Calculated properties

Task: estimate the r²SCAN, with faces that a learned potential relaxed and DFT didn't result for Ca₂ErH₃ (space group #156) (face: (0 0 1)).
Answer: formation energy of a 5 nm particle, from slabs that a learned potential relaxed and DFT didn't -0.397 eV per atom

Task: estimate the RPBE energies in a Boltzmann average over cells with 0 to 3 CO result for the Pt₃Sn overlayer on Pt(111) (+1.5% strain, 150 °C).
Answer: CO coverage 0.25 ML

Task: estimate the RPBE result for Ti2ZnN (space group P63/mmc) (compare: structure).
Answer: volume in RPBE 13.57 Å³ per atom and formation energy in RPBE -0.935 eV per atom

Task: estimate the PBE result for K₂W₃P₃ (space group #187).
Answer: net magnetic moment 0.00 μB per atom

Q: What does HSE06 give for scheelite-type CsTcO4 (space group I41/a)?
A: The band gap by HSE06 is 5.02 eV.

Task: estimate the PBEsol result for Si(111) terminated with 1/3 ML each of CF₃, H and P at +0.5% strain (remark: counted from the hydrogen-terminated face).
Answer: added surface stress 1.85 N/m

Q: What does r²SCAN give for PdAu (space group #51)?
A: The formation energy is -0.08 eV per atom.

Q: What does VASP (PBEsol with hybrid band edges) give for ZnTe, doped with 10^17 cm⁻³ Ag, grown at 400 °C with anion share 1?
A: The log10 of the holes per cm³ is 16.88, the acceptor level is 0.0820 eV, the log10 of the compensating charge per cm³ is 14.5 and the supersaturation is -0.198 eV.

Task: estimate the HSE06+D3 result for CsAs4O6F (space group C2/m).
Answer: volume 17.3 Å³ per atom

Task: estimate the DFT code (PBEsol) result for Si: silicon with 3 Si added, in charge state +2, structure eb6031.
Answer: energy from the start -0.22 eV

Q: What does PBEsol+U+V (U and V by linear response) give for copper dichromate (space group #5) (element: Cu)?
A: The band gap by PBEsol+U+V is 2.72 eV.

Q: What does VASP (PBEsol with hybrid band edges) give for (Be, In)-codoped GaN (10^15.7 and 10^19 cm⁻³, respectively) grown at 900 °C with anion share 1 under a hydrogen partial pressure of 10^0 bar and post-annealed at 600 °C (remark: hydrogen from H2 or its compound with the anion, whichever gives it the lower chemical potential)?
A: The acceptor level is 0.406 eV.

Q: What does r²SCAN give for ThPt2Si2 (space group P4/nmm)?
A: The net magnetic moment is 0.00 μB per atom.

Task: estimate the G0W0 with spin-orbit coupling result for LaOS (space group #64).
Answer: theoretical band gap 3.20 eV
In the lab, it shows an optical gap of 2.56 eV (the onset of absorption within the sulphur pairs, at an unstated temperature, by diffuse reflectance, on a powder).

Q: What does r²SCAN+rVV10 give for BaAlGe (space group #187)?
A: The density is 4.67 g/cm³, the energy above competing phases is -18 meV/atom, the cohesive energy is 3.93 eV/atom and the states at Fermi level is 0.46 per eV per atom.

Task: estimate the HSE06 result for K₃WP₃ (space group #198).
Answer: theoretical band gap 0.71 eV

Task: estimate the HSE06 result for ordered LaSb₀.₅P₀.₅ (space group #166).
Answer: theoretical band gap 0.00 eV

Q: What does r²SCAN give for dinickel germanide (space group #62)?
A: The density is 9.10 g/cm³, the energy above competing phases is 3 meV/atom, the cohesive energy is 4.65 eV/atom and the states at Fermi level is 0.51 per eV per atom.

Q: What does r²SCAN give for a BaPd₂Si(100) slab (space group #59)?
A: The work function is 2.86 eV.

Task: estimate the HSE06 result for sulvanite Cu₃NbTe₄.
Answer: theoretical least direct gap 2.03 eV

Q: What does PBE give for BaYPb (space group #139)?
A: The formation energy is -0.51 eV per atom.

Q: What does r²SCAN+rVV10 give for Na₃TaCl₂F₆ (space group #4)?
A: The density is 3.54 g/cm³, the energy above competing phases is 39 meV/atom and the cohesive energy is 4.64 eV/atom.

Task: estimate the r²SCAN+rVV10 result for Li2PtBi (space group F-43m).
Answer: density 10.23 g/cm³, energy above competing phases 1 meV/atom, cohesive energy 3.52 eV/atom and states at Fermi level 0.30 per eV per atom

Task: estimate the r²SCAN result for La₂Rh₂InSnGe₂ (space group #71).
Answer: density 7.93 g/cm³, energy above competing phases 48 meV/atom, cohesive energy 4.85 eV/atom and states at Fermi level 0.49 per eV per atom

Q: What does r²SCAN give for LuHfF₇ (space group #105)?
A: The volume is 15.2 Å³ per atom.

Task: estimate the PBE result for NbTc (space group #221).
Answer: density 9.80 g/cm³, energy above competing phases -220 meV/atom, cohesive energy 7.30 eV/atom and states at Fermi level 0.31 per eV per atom

Task: estimate the r²SCAN result for ThPd3Al2 (space group P6/mmm).
Answer: density 9.32 g/cm³, energy above competing phases 108 meV/atom, cohesive energy 5.05 eV/atom and states at Fermi level 0.63 per eV per atom

Q: What does r²SCAN give for interstitial hydrogen in ThPt₂B₂C (space group #139)?
A: The binding energy of one added H atom is -0.82 eV, the volume that one added H atom takes up is 3.4 Å³ and the change of the cell's net moment with one H atom added is 0.00 μB.

Task: estimate the VASP (PBEsol with hybrid band edges) result for S-doped CuI (10^15.1 cm⁻³) grown at 200 °C with an anion share of 1.
Answer: log10 of the holes per cm³ 19.03, acceptor level 0.327 eV, log10 of the compensating charge per cm³ 16.12, log10 of the solubility per cm³ 17.54 and supersaturation -0.115 eV

Task: estimate the r²SCAN result for Pd₄Pb₅ (space group #166).
Answer: density 11.47 g/cm³, energy above competing phases 86 meV/atom, cohesive energy 3.57 eV/atom and states at Fermi level 0.43 per eV per atom

Q: What does PBE give for CuZn₃Te₄ (space group #31)?
A: The formation energy is -0.33 eV per atom.

Task: estimate the r²SCAN+rVV10 result for a CsPd₂P₂(001) slab (space group #139) (another cut).
Answer: surface energy 0.67 J/m²